DFT results

We ran SevenNet-l3i5+D3(BJ) (machine-learned potential) on yttrium orthotantalate [No. 115] and found that its V/N is 11.3 Å³ per atom. When YTaO4 (P2/c) is measured, the volume is 12.21 Å³/atom (diffraction).
We ran r²SCAN+rVV10 on beta-MgPd₃ and found that its V/N is 15.0 Å³ per atom.
We ran SevenNet-l3i5 (machine-learned potential) on Ta₄Co₆RhCu [No. 8] ((100) in-plane biaxial strain of -1.6%) and found that its V/N is 13.0 Å³ per atom.
When ZnCdTe₂ [No. 115] is calculated with PET-MAD-S 1.6 (machine-learned potential), the V/N is 31.7 Å³ per atom.
We ran rev-vdW-DF2 on Mo₃WTe₈ [No. 44] and found that its V/N is 25.4 Å³ per atom.
When PbSnZr₂O₆ [No. 123] is calculated with PBE, the V/N is 14.6 Å³ per atom.
We ran LDA on In₅AlAs₆ [No. 156] and found that its V/N is 26.6 Å³ per atom.
When CuGaOSe [No. 160] (at 1.5 GPa) is calculated with MACE-MPA-0 (machine-learned potential), the V/N is 16.7 Å³ per atom.
When Ga₂PCl [No. 166] is calculated with PBEsol, the V/N is 19.4 Å³ per atom.
When Cd₅S₄Se [No. 160] (at 4 GPa) is calculated with Stillinger-Weber (force field), the V/N is 23.9 Å³ per atom.
When NiTi₂S₂Se₂ [No. 12] is calculated with SevenNet-0 (machine-learned potential), the V/N is 17.2 Å³ per atom.
We ran PET-MAD-S 1.6 (machine-learned potential) on LiIn [No. 166] and found that its V/N is 21.0 Å³ per atom. Experiment gives LiIn (Fd-3m) a volume of 19.53 Å³/atom (diffraction).